{"formula": "tetragonal SiS₂", "sg": "I4̄2d, No. 122", "case": "+2.25% [110]/[001] shear strain", "xc": "HSE12", "calculated smallest direct gap [eV]": 4.652}
{"formula": "Pb₂CdS₃", "sg": "P3̄m1, No. 164", "xc": "DD-r2SCANH", "calculated smallest direct gap [eV]": 1.473}
{"formula": "Zn2GeO4", "sg": "Pbam", "experimental value": "Zn2GeO4 (willemite, R-3): band gap 4.6 eV", "xc": "DD-RSH-CAM", "calculated smallest direct gap [eV]": 5.067}
{"formula": "L-Mg₂NF", "case": "at 20 GPa", "xc": "vdW-DF-C09", "calculated smallest direct gap [eV]": 2.655}
{"formula": "ordered Ga₀.₂₅Al₀.₇₅N", "sg": "C2/m, No. 12", "experimental value": "Ga0.25Al0.75N (alloy, P63mc): band gap 5.2 eV (film, doped, 295 K, photoluminescence)", "xc": "r2SCAN meta-GGA", "calculated smallest direct gap [eV]": 4.233}
{"formula": "ilmenite CdSnO₃", "case": "under uniaxial strain of -1.5% in the [112̄0] direction", "experimental value": "unstrained CdSnO3 (ilmenite, R-3): band gap 3.07 eV", "xc": "DD-r2SCANH", "calculated smallest direct gap [eV]": 3.834}
{"formula": "K₂CuAuO₄", "sg": "Amm2, No. 38", "case": "lattice parameters set to Rb₂CuAuO₄ values", "xc": "DD-r2SCANH", "calculated smallest direct gap [eV]": 4.400}
{"formula": "In₃AlP₃As", "sg": "R3m, No. 160", "xc": "MN15-L", "calculated smallest direct gap [eV]": 1.628}